Computed values

| Compound | Symmetry | System | Functional | Calculated VBM–CBM gap [eV] | experiment |
|---|---|---|---|---|---|
| Cs$_{3}$RbPb$_{4}$Br$_{12}$ | Pm | - | DFT-HSE06 | 3.70 | - |
| Ba$_{2}$SrZn$_{2}$ | P-3m1 | - | DFT-r2SCAN | 0.00 | - |
| PbMg$_{3}$Se$_{2}$Te$_{2}$ | Amm2 | - | GW (G₀W₀@HSE06) | 2.87 | - |
| Ca$_{2}$Cu$_{3}$ | P-3m1 | - | DFT-HSE06 | 0.00 | - |
| CaCo$_{2}$SiSb | I4mm | (001) biaxial strain, ε = +2.4% | DFT-HSE06 | 0.00 | - |
| InGaS3 | Cmc21 | +1.5% biaxial strain in the (010) plane, other dimensions held | HSE06+D3 | 2.68 | unstrained InGaS3 (P61): band gap 2.73 eV (imaging spectroscopic ellipsometry) |
| SiGe | P6$_{3}$mc | (10-10) biaxial strain, ε = -0.5% | DFT (LDA) | 0.42 | Si0.5Ge0.5 (alloy, amorphous): optical gap 1.45 eV (film, hydrogenated a-Si,Ge:H, about 50 at.% Ge, glow discharge, Tauc plot) |
| RbLiWO4 | I-4 | -2.4% uniaxial strain along [001] | DFT-HSE06 | 6.44 | - |